Formation energy: theory against experiment

DyI3 (R-3). Calculations give -1.411 eV/atom with rev-vdW-DF2. Experiment gives -620.5 kJ/mol, or -1.608 eV/atom (formation enthalpy, 298 K).

MnAs (P63/mmc). Calculations give -0.279 eV/atom with MACE-MPA-0 (machine-learned potential), -0.251 eV/atom with PET-OMat-S (machine-learned potential) and -0.238 eV/atom with DFT (PBEsol). Experiment gives -56.9 kJ/mol, or -0.295 eV/atom (formation enthalpy, 298.15 K).

Ca2ZnN2 (I4/mmm). Calculations give -0.911 eV/atom with r2SCAN+rVV10, -0.869 eV/atom with DFT (r2SCAN), -0.699 eV/atom with DFT (PBE), -0.67 eV/atom with hybrid DFT (HSE06) and -0.808 eV/atom with DFT (PBEsol). Experiment gives -379 kJ/mol, or -0.785 eV/atom (formation enthalpy, 298 K, calorimetry) and -378.9 kJ/mol, or -0.7854 eV/atom (formation enthalpy, powder, high-temperature oxide melt drop solution calorimetry).

FeO(OH) (Pnma). Calculations give -1.426 eV/atom with r2SCAN+U. In the lab it is -133.6 kcal/mol, or -1.448 eV/atom (formation enthalpy, α, goethite), -559.3 kJ/mol, or -1.449 eV/atom (formation enthalpy, goethite (α), 298 K) and -558.98 kJ/mol, or -1.4484 eV/atom (formation enthalpy, goethite, 298 K).

CaZn5 (P6/mmm). Calculations give -0.223 eV/atom with DFT (PBE), -0.231 eV/atom with DFT (PBEsol), -0.248 eV/atom with PET-OMAD-S (machine-learned potential), -0.266 eV/atom with DFT (r2SCAN) and -0.253 eV/atom with DFT-LDA. Experiment gives -138.1 kJ/mol, or -0.2386 eV/atom (formation enthalpy, ξ) and -33 kcal/mol, or -0.239 eV/atom (formation enthalpy, hexagonal, 298 K).

Cs3Ti2Br9 (P63/mmc). Calculations give -1.779 eV/atom with r2SCAN+U+rVV10. Measurements give -623 kcal/mol, or -1.93 eV/atom (formation enthalpy).

antifluorite K2ReBr6. Calculations give -1.174 eV/atom with r2SCAN+rVV10, -1.152 eV/atom with HSE06+D3 and -1.193 eV/atom with DFT (r2SCAN). Measurements give -1036 kJ/mol, or -1.193 eV/atom (formation enthalpy, single crystal, 298 K).

AlB2-type TaB2. Calculations give -0.723 eV/atom with hybrid DFT (HSE06), -0.721 eV/atom with PBE0, -0.653 eV/atom with DFT (PBE), -0.679 eV/atom with DFT (r2SCAN) and -0.719 eV/atom with DFT-LDA. Measurements give -50.2 kcal/mol, or -0.726 eV/atom (formation enthalpy) and -209.2 kJ/mol, or -0.7227 eV/atom (formation enthalpy, hexagonal, 298 K).

TaF5 (C2/m). Calculations give -3.488 eV/atom with r2SCAN+rVV10. Experiment gives -1903 kJ/mol, or -3.288 eV per atom (formation enthalpy, at 298 K), -1904 kJ/mol, or -3.289 eV/atom (formation enthalpy, monoclinic), -1902 kJ/mol, or -3.285 eV/atom (formation enthalpy, 298 K) and -1903.3 kJ/mol, or -3.2877 eV/atom (formation enthalpy, monoclinic, 298 K).

FeSb (P63/mmc). Calculations give -0.036 eV/atom with DFT (PBEsol), 0.007 eV/atom with DFT (PBE) and 0.031 eV/atom with PET-OMat-S (machine-learned potential). In the lab it is -10 kJ/mol, or -0.0518 eV/atom (formation enthalpy, 298 K) and -10 kJ/mol, or -0.052 eV/atom (formation enthalpy).

K2MoCl6 (Fm-3m). Calculations give -1.446 eV/atom with DFT (PBE), -1.449 eV/atom with SevenNet-l3i5 (machine-learned potential), -1.653 eV/atom with r2SCAN+U and -1.592 eV/atom with DFT-LDA. Measurements give -1464 kJ/mol, or -1.686 eV/atom (formation enthalpy) and -1475 kJ/mol, or -1.699 eV/atom (formation enthalpy, single crystal, 298 K).

Fe3P (I-4). Calculations give -0.256 eV/atom with hybrid DFT (HSE06), -0.364 eV/atom with DFT (PBE), -0.264 eV/atom with DFT (r2SCAN), -0.412 eV/atom with DFT (PBEsol) and -0.366 eV/atom with DFT-LDA. In the lab it is -164 kJ/mol, or -0.4249 eV/atom (formation enthalpy, tetragonal, 298 K) and -164 kJ/mol, or -0.425 eV/atom (formation enthalpy, 298 K).

BaBr2·2H2O (C2/c). Calculations give -1.547 eV/atom with hybrid DFT (HSE06), -1.649 eV/atom with r2SCAN+D3(BJ)-ATM, -1.698 eV/atom with MACE-MPA-0+D3(BJ) (machine-learned potential), -1.55 eV/atom with DFT (PBEsol) and -1.567 eV/atom with DFT (r2SCAN). Measurements give -1365 kJ/mol for BaBr2(H2O)2, or -1.572 eV/atom (formation enthalpy, monoclinic, 298 K).

tetragonal BiOBr (P4/nmm). Calculations give -1.107 eV/atom with hybrid DFT (HSE06), -1.303 eV/atom with DFT-LDA, -1.243 eV/atom with DFT (r2SCAN), -1.124 eV/atom with DFT (PBE) and -1.123 eV/atom with PBE0. Measurements give -297 kJ/mol, or -1.03 eV/atom (formation enthalpy).

rock-salt PbTe. Calculations give -0.485 eV/atom with PBE0, -0.369 eV/atom with vdW-DF-cx, -0.419 eV/atom with SevenNet-l3i5 (machine-learned potential), -0.406 eV/atom with DFT (PBE) and -0.46 eV/atom with vdW-DF2. Experiment gives -70.3 kJ/mol, or -0.364 eV/atom (formation enthalpy).

B20 CoSi (P213). Calculations give -0.605 eV/atom with DFT (PBE), -0.377 eV/atom with hybrid DFT (HSE06), -0.367 eV/atom with PBE0, -0.729 eV/atom with DFT (PBEsol) and -0.77 eV/atom with DFT-LDA. Experiment gives -100.8 kJ/mol, or -0.5224 eV/atom (formation enthalpy, 298 K), -100.4 kJ/mol, or -0.5203 eV/atom (formation enthalpy, 298 K) and -95 kJ/mol, or -0.49 eV per atom (formation enthalpy, give or take 0.021, at 298 K, by Knudsen effusion mass spectrometry).